r2SCAN0 predicts that type-I clathrate Ge19Sb4I4 has a static dielectric constant ε0 of 20.4.
r2SCAN+D4 gives Cd2O(OH)2 (No. 164) a static dielectric constant ε0 of 10.3.
r2SCANh predicts that BaSnGe3O9 (P-6c2) has a static dielectric constant ε0 of 8.6. Experimentally, it has a static permittivity of 8.53 (powder, microwave measurement at 14.41 GHz).
PBE0 gives RaSrDy4O8 (No. 26) a static dielectric constant ε0 of 21.0.
r2SCANh predicts that BaMg2Al2N4 (No. 8) has a static dielectric constant ε0 of 14.1.
r2SCAN gives ordered In1.5Ga0.5O3 (No. 148) a static dielectric constant ε0 of 11.4.
B3LYP predicts that Zn2SiS4 (No. 82) has a static dielectric constant ε0 of 8.4.
r2SCANh gives ilmenite sodium antimonate a static dielectric constant ε0 of 7.2.
r2SCAN+rVV10 gives InSiSe3 (No. 148) a static dielectric constant ε0 of 13.1.
r2SCANh gives CdGa4As4S (No. 8) a static dielectric constant ε0 of 12.2.
r2SCANh gives Zn3Mo2O9 (No. 11) a static dielectric constant ε0 of 8.7.
r2SCANh predicts that InAl2N3 (No. 36) has a static dielectric constant ε0 of 9.5.